Crystal	Space group	expt.	Method	Cell volume per atom [Å^3/atom]
La3Si3F2	Cmcm	-	DFT-PBEsol	20.2
Pt3Lu4	P4/mmm	-	DFT-r2SCAN	22.1
CsSmHf2O6	Pmc21	-	DFT-r2SCAN	14.1
YLiCl4	P4/nbm	-	r²SCAN+D4	22.1
Cd3Ca	Pm-3m	-	DFT-PBEsol	23.7
PdAgRb2Cl5	Cmmm	-	DFT-HSE06	30.7
UO6S	P4_2/m	UO6S (P21/c): volume = 15.08 Å³/atom (diffraction)	DFT-r2SCAN	15.9
Ir2SrSi2	I4/mmm	-	DFT-r2SCAN	17.8